DFT results

Calculations on a neutral Mg vacancy in MgMnS2 (space group Pm) (32-atom cell) with DFT-PBE yield a mean outward NN displacement Δr around the defect of 0.105 Å and a largest displacement magnitude among host-lattice atoms of 1.051 Å.
With PBE+D3(BJ), we obtain for a two-dimensional crystal of tetradymite-type Sb₂SeTe₂ (1-layer-thick film) an average distance from each atom to its closest neighbor of 2.981 Å, a thickness between the outermost atoms of 7.082 Å and an a-axis lattice constant of 4.166 Å.
Calculations on a sheet of Mo2S3Se (space group Pm) (1 layer) with r2SCAN+D3(BJ) yield an electron effective mass of 0.46 m_0.
With DFT-PBE, we obtain for CaN₂ (calcium pernitride) (space group #139) an a-axis lattice constant of 3.614 Å, a unit cell dimension c of 5.965 Å, a calculated density of 2.903 g/cm³, an average distance from each atom to its closest neighbor of 1.622 Å and a shortest interatomic distance of 1.256 Å. When CaN2 (I4/mmm) is measured, a = 3.575, c = 5.984 Å (298 K, powder X-ray diffraction).
With HSEsol, we obtain for a (100)-oriented TaAsP surface (space group #12) (film thickness 12.1 Å) a work function of 4.9 eV.
Calculations on a (112̄0)-oriented InAl₂P₃ surface (space group #156) (film thickness 7.9 Å) with DFT-PBEsol yield a specific surface energy of 0.8 J/m2.
With DFT-PBE, we obtain for Li₂MgTl (space group #225) a DOS within ~0.2 eV of EF of 0.303 states/eV per atom and an average band velocity magnitude at EF of 10.23 10⁵ m/s.
Calculations on a (112̄0)-oriented GaAl₂P₃ surface (space group #156) (film thickness 9.7 Å) with revPBE (remark: doubtful: it includes the strain energy of another functional's geometry) yield a specific surface energy of 0.8 J/m2.
With rev-vdW-DF2, we obtain for phosphorus at the nitrogen position (site 2 of 2) in HfTi₂N₃ (space group #71) (6.67% P-doped) a DOS within ~0.4 eV of EF of 0.433 states/eV per atom.
Calculations on a thin film exposing the (112̄0) face of KBiS₂ (potassium bismuth disulfide) (ca. 10 Å thick, outermost potassium exchanged for sodium) with DFT-PBEsol yield a VBM depth below vacuum of 4.8 eV.
With DFT-PBEsol, we obtain for gallium at the zinc position in ordered Mg₀.₈Zn₀.₂O (space group #166) (substituted fraction x = 1/4) an a-axis lattice constant of 3.000 Å, a unit cell dimension c of 36.72 Å, an average distance from the dopant site to its 6 nearest neighbors of 2.139 Å and a lattice volume change on a per-atom basis of 1.313 %.
Calculations on GaAlNAs (space group #25) with AM05 yield a DOS within ~0.4 eV of EF of 0.159 states/eV per atom.
With DFT-PBEsol, we obtain for Ti₂TaWN₂ (space group #99) a bulk modulus B0 of 239 GPa.
With DFT-HSE06, we obtain for a two-dimensional crystal of Mo₄Se₃STe₄ (remark: doubtful: it includes the strain energy of another functional's geometry) a mixing energy relative to isostructural MoSTe and MoSeTe sheets of -2.002 meV/atom.
With LAK, we obtain for Sn₄SSe₂Te (space group #47) a cell volume per atom of 30 Å³/atom.
Calculations on a neutral arsenic monovacancy (next to 3 Al and 1 Ga) in GaAl₂As₃ (space group #156) (54-atom supercell under +1% (0001) biaxial strain ({111} of the parent cubic lattice), pure-element chemical potentials) with DFT (LDA) (remark: doubtful: it includes the strain energy of another functional's geometry) yield a formation enthalpy of 4.0 eV.
With DFT-r2SCAN, we obtain for a (100)-oriented SrCaTi₂O₆ surface (space group #121) (film thickness 8.2 Å) a VBM depth below vacuum of 6.4 eV.
Calculations on a (112̄0)-oriented ordered Ge₀.₇₅Si₀.₂₅ surface (space group #156) (7.9 Å slab, dangling bonds saturated with H) with DFT-HSE06 yield a computed smallest valence-to-conduction band gap at the same k-point of 2.500 eV.
With BLYP, we obtain for a (112̄0)-oriented CaCd₂As₂ surface (space group #164) (film thickness 6.7 Å) a VBM depth below vacuum of 4.2 eV.
With PET-OMAD-S+D3(BJ) (machine-learned potential), we obtain for Bi2Sb2S3Te3 (space group Cm) a formation energy from the elements of -0.3 eV/atom.
Calculations on PbMg₂I₃Br₃ (space group #6) with PBE+D3(BJ) yield a hole conductivity effective mass (directional harmonic mean) of 1.426 m_0 and a formation energy referenced to the R3m phases of PbMg₂I₆ and PbMg₂Br₆ of 7.686 meV/atom.
Calculations on titanium aluminium carbide 312 MAX phase with DFT-r2SCAN yield a DOS within ~0.4 eV of EF of 0.300 states/eV per atom.
Calculations on zirconium at the titanium position (site 2 of 2) in WTi₃C₄ (space group #166) (substituted fraction x = 1/12) with DFT (LDA) yield a DOS within ~0.4 eV of EF of 0.288 states/eV per atom.
With MACE-MPA-0 (machine-learned potential), we obtain for the (001) surface of Sr (space group Fm-3m) (18.0 Å film) a specific surface energy of 0.3 J/m2.